When CsCeO2 in P4/mmm is calculated with GGA-PBE, the magnetic moment is 0.21 μB per atom.
We ran GGA-PBEsol on CrMoB4 in P6/mmm, hexagonal (+1.5% [1-100] uniaxial strain) and found that its magnetic moment is 0.00 μB per atom.
We ran GGA-PBEsol on CoMnP in Pnma, orthorhombic (ε_biax = -0.5% in the (100) plane) and found that its magnetic moment is 0.96 μB per atom. Experimentally, unstrained CoMnP (Pnma) has a saturation moment per atom of 1.01 μB (powder, magnetization).
When a 2D sheet of VTe2 is calculated with LDA, the magnetic moment is 0.15 μB per atom.
We ran r²SCAN on NiAs-type CrTe in P6_3/mmc, hexagonal and found that its magnetic moment is 2.00 μB per atom. In experiments on it, the saturation moment per atom is 1.2 μB (extrapolated to 0 K).
We ran PBE+U on La2Cr2O7 in Cc and found that its magnetic moment is 0.36 μB per atom.
We ran GGA-PBEsol on Fe5B2P in I4/mcm, tetragonal and found that its magnetic moment is 0.96 μB per atom. Experimentally, it has a net moment of 1.07 μB/atom (with about 12% of the phosphorus replaced by boron, at 2 K, by magnetometry, on a single crystal).
When VOF in P2_1, monoclinic is calculated with PBE+U, the magnetic moment is 0.67 μB per atom.